Computed values

DFT (PBEsol) gives C40 VSi2 (space group P6222) (+1% biaxial strain in the (11-20) plane) a mean atomic volume of 12.6 A^3/atom. When unstrained VSi2 (P6422) is measured, the volume is 12.82 Å³/atom (diffraction).
DFT (r2SCAN) predicts that Ta4Pd (space group #87) (P = 10 GPa) has a mean atomic volume of 16.7 A^3/atom.
DFT (PBEsol) gives ScHf3C2Te2 (space group #156) a mean atomic volume of 17.2 A^3/atom.
r2SCAN+SOC gives W2NiPt (space group #25) (P = 2 GPa) a mean atomic volume of 14.2 A^3/atom.
rVV10 gives C14H8Se2 (space group #14) (P = 1.5 GPa) a mean atomic volume of 10.5 A^3/atom. Experiment gives C14H8Se2 (P21/c) at ambient pressure a volume of 12.07 Å³/atom (298 K, diffraction).
hybrid DFT (HSE06) predicts that C4H7I2NS2 (space group #9) has a mean atomic volume of 18.4 A^3/atom. In experiments on it, the volume is 15.58 Å³/atom (293 K, diffraction).
DFT (r2SCAN) predicts that LaYGeN2O2 (space group #156) has a mean atomic volume of 17.0 A^3/atom.
DFT (r2SCAN) predicts that Ni2CuSn (space group #123) has a mean atomic volume of 13.0 A^3/atom. As measured, Ni2CuSn (Fm-3m) has a volume of 13.05 Å³/atom (diffraction).